## rhombohedral Sr3Ca3PbS8 [R-3m]
rev-vdW-DF2 results
remark: doubtful: the gap is so narrow that the bands may be inverted
CBM effective mass: 0.18 m₀

## tetragonal InAlSb2 [P-4m2], under 1 GPa pressure
DFT-LDA results
atomic volume: 30.7 Å3/atom

## Co2NiAl [P4/mmm], at 3 GPa
HSE06 hybrid DFT results
atomic volume: 11.5 Å3/atom

## rhombohedral Ga4P3Sb [R3m]
HSE06 hybrid DFT results
remark: doubtful: it includes the strain energy of another functional's geometry
enthalpy of formation: -0.38 eV/atom

## trigonal Ba2LaS3 [P-3m1]
LDA (VWN) results
mean density of states in a window of roughly ±0.2 eV centred on EF: 0.356 states/eV per atom

## AgCd2GaTe4 [I-42m]
PET-OMat-S (machine-learned potential) results
enthalpy of formation: -0.37 eV/atom

## YSc2In2N5 [R-3m], -2.25% biaxial strain in the (0001) plane
r2SCAN meta-GGA results
atomic volume: 12.2 Å3/atom

## rhombohedral Ga2Sc2AlN5 [R3m], under 3 GPa pressure
DFT (PBEsol) results
lowest optical-branch frequency at the BZ center (negative for an imaginary mode): 104.8 cm⁻¹
direction-averaged optical dielectric constant: 9.035
polarization-averaged long-wavelength refractive index: 3.006

## Rh2AgCu3 [P4/mmm]
DFT (PBEsol) results
elastic stiffness c13: 173.2 GPa
elastic stiffness c33: 197.9 GPa
elastic stiffness c44: 98.96 GPa
maximum local spin moment: 0.318 μB
direction-averaged Drude plasma frequency: 5.518 eV
basal-plane Drude plasma energy ħω_p: 6.021 eV

## Hf3Bi [Pm-3n], on the lattice of Nb3Bi
r²SCAN+rVV10 results
mean density of states in a window of roughly ±0.2 eV centred on EF: 1.016 states/eV per atom

## monoclinic LuBrI2 [P2_1/m], (010) in-plane biaxial strain of -0.75%
r²SCAN0 results
calculated minimum direct energy gap: 4.499 eV

## Cd2GeSn3Se6 [C2/m]
r2SCAN meta-GGA results
atomic volume: 25.0 Å3/atom

## orthorhombic Mo2N [Pnnm]
rev-vdW-DF2 results
calculated band gap: 0.00 eV
experiment: Mo2N (phase not stated): band gap = 0 eV (a metal, no gap)

## rhombohedral BN
HSE06 hybrid DFT results
calculated minimum direct energy gap: 6.103 eV
experiment: BN (hexagonal (layered), P63/mmc): smallest direct gap = 6.42 eV (film, 300 K, photocurrent excitation spectroscopy)

## Ta2Zr2GeSi [P4mm], on the lattice of Ta2V2GeSi
r2SCAN meta-GGA results
average nearest-neighbor distance: 2.479 Å
average of the 8 shortest interatomic distances from the Zr site: 2.591 Å

## orthorhombic Ga6P5As [Pmm2]
LAK results
remark: doubtful: it includes the strain energy of another functional's geometry
enthalpy of formation: -0.55 eV/atom

## trigonal SrMgZn2Ge2 [P-3m1], (0001) in-plane biaxial strain of -2.4%
r2SCAN meta-GGA results
lowest optical-branch frequency at the BZ center (negative for an imaginary mode): 58.21 cm⁻¹

## tetragonal LaMg6Al2 [P4/mmm]
DFT (PBEsol) results
atomic volume: 23.1 Å3/atom

## CrGeN2 [P63/mmc]
PET-OMat-S (machine-learned potential) results
enthalpy of formation: -0.05 eV/atom

## CuAg [P-3m1]
PET-OMat-S (machine-learned potential) results
atomic volume: 15.0 Å3/atom

## trigonal HfTa2V3C3 [P3m1]
DFT (PBEsol) results
remark: without LO-TO splitting
top zone-centre optical mode: 665 cm⁻¹

## CsZnAs [P4/nmm]
DFT-LDA results
atomic volume: 25.7 Å3/atom

## tetragonal MnFe2CuN [P4/mmm]
DFT (PBEsol) results
mean density of states in a window of roughly ±0.2 eV centred on EF: 1.049 states/eV per atom
spin polarization P close to the Fermi level: -44.79 %
isotropic shear modulus μ (Hill approximation): 84.11 GPa
Young's modulus (Voigt–Reuss–Hill average): 224.0 GPa
elastic stiffness c11: 333.2 GPa
elastic stiffness c12: 167.7 GPa

## monoclinic AgHg2GaSeS3 [Cm]
evGW@r²SCAN results
calculated band gap: 0.82 eV

## GaS [R-3m], -3% uniaxial strain along [11-20], other dimensions held
HSE06+D3(BJ) results
calculated minimum direct energy gap: 2.975 eV
experiment: GaS (3-layer polytype, R-3m): band gap = 2.55 eV (film, room-temperature photoluminescence)

## rhombohedral AgGePSe [R3m]
HSE12s results
calculated band gap: 0.00 eV

## Ta4GaZnC2 [P-6m2]
r²SCAN+D3(BJ)-ATM+SOC results
mean density of states in a window of roughly ±0.2 eV centred on EF: 0.350 states/eV per atom

## tetragonal ScHfV2P2 [I4mm]
HSE06 hybrid DFT results
lowest optical-branch frequency at the BZ center (negative for an imaginary mode): 152.3 cm⁻¹

## La2MnZnN [P4/mmm]
v2-sregTM results
mean density of states in a window of roughly ±0.4 eV centred on EF: 0.656 states/eV per atom
maximum local spin moment: 3.073 μB

## monoclinic Sb2OSe2 [C2/m]
PBEsol+D3(BJ) results
calculated minimum direct energy gap: 0.842 eV

## hexagonal FeNiSb [P-62m]
r²SCAN+rVV10 results
remark: not the ground state
mean density of states in a window of roughly ±0.4 eV centred on EF: 0.609 states/eV per atom
spin polarization P close to the Fermi level: -31.56 %
maximum local spin moment: 2.907 μB

## rhombohedral KLaTe2 [R-3m]
r2SCAN meta-GGA results
volumetric mass density: 4.577 g cm⁻³
average nearest-neighbor distance: 3.331 Å
a: 4.716 Å
unit-cell edge length c: 24.48 Å
average of the 6 shortest interatomic distances from the K site: 3.564 Å
experiment: a = 4.66, c = 24.41 Å